First-principles data

Formula, Space group, System, Theory, Result, experiment
Zr6AlGa2C3, C2/m, -, r²SCAN, density ρ 6.096 g/cm3; mean NN distance 2.468 Å; a-axis length 5.761 Å; unit-cell parameter b 9.977 Å; cell parameter along the c axis 7.361 Å; conventional unit cell angle β 105.1 deg, -
YCuTe2, "P-3m1, trigonal", -, HSE, density ρ 6.436 g/cm3; mean NN distance 2.932 Å; a-axis length 4.242 Å; cell parameter along the c axis 6.749 Å; average distance from the Cu site to its 6 nearest neighbors 2.886 Å, -
RaCd2Sb2, "P-3m1, trigonal", -, r²SCAN, density ρ 6.763 g/cm3; mean NN distance 3.058 Å; a-axis length 4.851 Å; cell parameter along the c axis 8.366 Å; average distance from the Sb site to its 4 nearest neighbors 2.938 Å, -
TiPdGe, F-43m, +0.75% biaxial strain in the (110) plane, r²SCAN, density ρ 7.200 g/cm3; mean NN distance 2.565 Å; shortest Pd–X distance (X in the first shell) 2.564 Å; longest Pd bond length in the first coordination shell 2.578 Å; out-of-plane strain ε⊥ for the (110) orientation -0.660 %, -
NiAs-type PtSn, -, -, r²SCAN, density ρ 12.84 g/cm3; mean NN distance 2.746 Å; a-axis length 4.137 Å; cell parameter along the c axis 5.476 Å; average distance from the Pt site to its 6 nearest neighbors 2.748 Å, "density 13.18 g/cm³ (niggliite, nickeline group), a = 4.1, c = 5.43 Å (NiAs type)"
LaFeMoC2, I-4m2, -, r²SCAN, density ρ 7.625 g/cm3; mean NN distance 2.272 Å; average distance between Fe and its 4 nearest neighbours 2.099 Å; average distance between Mo and its 4 nearest neighbours 2.099 Å, -
ordered Cd0.8Hg0.2Se0.2Te0.8, "I-4m2, tetragonal", -, HSE, density ρ 6.055 g/cm3; mean NN distance 2.793 Å; a-axis length 4.587 Å; cell parameter along the c axis 32.31 Å; average distance from the Hg site to its 4 nearest neighbors 2.834 Å, -
NbSnSSe3, P3m1, -, r2SCAN+D3(BJ), density ρ 5.691 g/cm3; mean NN distance 2.610 Å; a-axis length 3.638 Å; cell parameter along the c axis 12.23 Å; average distance from the Nb site to its 6 nearest neighbors 2.579 Å, -
FeCu2Zn4, I4/mmm, -, r²SCAN, density ρ 7.590 g/cm3; mean NN distance 2.478 Å; a-axis length 4.064 Å; cell parameter along the c axis 11.78 Å; average distance from the Zn site to its 11 nearest neighbors 2.677 Å, -
elpasolite Rb2NaAlF6, "Fm-3m, cubic", -, r²SCAN, density ρ 3.947 g/cm3; mean NN distance 2.094 Å; a-axis length 8.260 Å; average distance from the Rb site to its 12 nearest neighbors 2.930 Å, "a = 8.291 Å (single crystal, 293 K, single-crystal X-ray diffraction)"
NbMo5, "Cmmm, orthorhombic", -, r²SCAN, density ρ 9.917 g/cm3; mean NN distance 2.737 Å; a-axis length 4.492 Å; unit-cell parameter b 9.532 Å; cell parameter along the c axis 4.479 Å; average distance from the Nb site to its 8 nearest neighbors 2.758 Å, -
TaRh, P21/m, -, GGA-PBEsol, density ρ 15.17 g/cm3; mean NN distance 2.613 Å; a-axis length 2.814 Å; unit-cell parameter b 4.554 Å; cell parameter along the c axis 4.876 Å; conventional unit cell angle β 95.95 deg, -